compound  symmetry  case  lab value  theory  result
Zr5C4Sb  P63/mmc  -  -  r2SCAN  shear modulus 111 GPa; Young's modulus 276 GPa
LaPd5  P6/mmm, no. 191  -  volume = 17.97 Å³/atom (diffraction)  r2SCAN  volume 18.4 Å³/atom
Ca3Sc  P312, no. 149  without spin polarization  -  r2SCAN  formation energy 0.05 eV/atom
PbAlF7  Imma, no. 74  -  -  r2SCAN  formation energy -2.82 eV/atom